DFT results

Calculations on Cu$_6$ZnGe (No. 123) with r²SCAN+rVV10 yield a volume of 12.0 Å³/atom.

With r²SCANh, we obtain for La$_{12}$Bi$_3$NbO$_{28}$ (No. 12) a volume of 15.7 Å³/atom.

When EuH2 (Pnma) is measured, the volume is 14.20 Å³/atom (diffraction). With r²SCAN, we obtain for europium dihydride (No. 62) a volume of 13.3 Å³/atom.

Calculations on Ba$_{24}$W$_7$MoO$_{48}$ (No. 225) with HSE06 yield a volume of 17.2 Å³/atom.

When LaF3 (P-3c1) is measured, the volume is 13.69 Å³/atom (diffraction). With r²SCAN, we obtain for lanthanum(III) fluoride (No. 165) a volume of 13.7 Å³/atom.

Calculations on Pd$_2$AuH$_2$ (No. 139) with r²SCAN yield a volume of 10.8 Å³/atom.

Calculations on V$_4$Al$_5$ (No. 69) with r²SCAN yield a volume of 14.6 Å³/atom.

Calculations on Ca7Zr8Ge(BO3)16 (R3) with PBE0 yield a volume of 11.4 Å³/atom.

With r²SCAN, we obtain for AgGaAl2 (R-3m) a volume of 16.6 Å³/atom.

In experiments on BeO (P63mc), the volume is 6.90 Å³/atom (diffraction). With r²SCAN, we obtain for alpha-beryllium monoxide a volume of 6.9 Å³/atom.

With r²SCAN, we obtain for MnTe$_7$Se$_8$O$_{32}$ (No. 1) a volume of 15.3 Å³/atom.

Experiment gives ZrGe2 (Cmcm) a volume of 17.78 Å³/atom (diffraction). With r²SCAN+rVV10, we obtain for zirconium digermanide (No. 63) a volume of 18.1 Å³/atom.

As measured, Ba3Mn2O8 (R-3m) has a volume of 15.53 Å³/atom (295 K, diffraction). With r²SCAN+rVV10, we obtain for barium hypomanganate (No. 166) a volume of 15.3 Å³/atom.

With r²SCAN, we obtain for Pr3Ir4Si4 (Immm) a volume of 19.2 Å³/atom.

With r²SCAN, we obtain for SrGa$_2$As$_2$ (No. 10) a volume of 24.4 Å³/atom.

Calculations on NiLaTeO₆ (C2, monoclinic) with r²SCAN yield a volume of 13.1 Å³/atom.

With r²SCAN, we obtain for Sr$_8$Rh$_{16}$B$_{16}$O (No. 5) (ISPIN = 1) a volume of 14.8 Å³/atom.

With r²SCAN, we obtain for TiMn$_2$Al$_5$ (No. 123) a volume of 14.9 Å³/atom.

With r²SCAN+rVV10, we obtain for InSb3Se6 (P21/m) a volume of 27.6 Å³/atom.

Calculations on La3TmCu28O48 (Fm-3) with r²SCAN+U yield a volume of 9.7 Å³/atom.

When TlInTe2 (I4/mcm) is measured, the volume is 32.28 Å³/atom (diffraction). With r²SCAN, we obtain for TlSe-type thallium indium telluride a volume of 34.1 Å³/atom.

Calculations on BaGa$_2$Se$_4$ (No. 125) with r²SCAN+rVV10 yield a volume of 28.5 Å³/atom.

When CsGaS2 (C2/c) is measured, the volume is 30.83 Å³/atom (diffraction). With r²SCAN, we obtain for CsGaS$_2$-mC16 a volume of 31.6 Å³/atom.

Calculations on In2AlN3 (Cmc21) with r²SCAN+rVV10 yield a volume of 13.5 Å³/atom.

Calculations on Zn$_8$In$_7$BP$_8$S$_8$ (No. 1) with HSE06 yield a volume of 21.9 Å³/atom.

With r²SCAN, we obtain for ReAl (No. 129) a volume of 14.1 Å³/atom.

With r²SCAN, we obtain for YZr$_5$ (No. 189) a volume of 24.7 Å³/atom.

Calculations on Li2ZrO3 (C2/m) with r²SCAN yield a volume of 10.3 Å³/atom.

With r²SCAN+U, we obtain for AcVO4 (I41/amd) a volume of 16.4 Å³/atom.

With r²SCAN, we obtain for TaCu$_2$ (No. 191) a volume of 13.5 Å³/atom.

Calculations on SrAg$_{26}$F$_{27}$ (No. 225) with r²SCAN yield a volume of 15.1 Å³/atom.

With r²SCAN, we obtain for ZrPt8 (I4/mmm) a volume of 15.7 Å³/atom.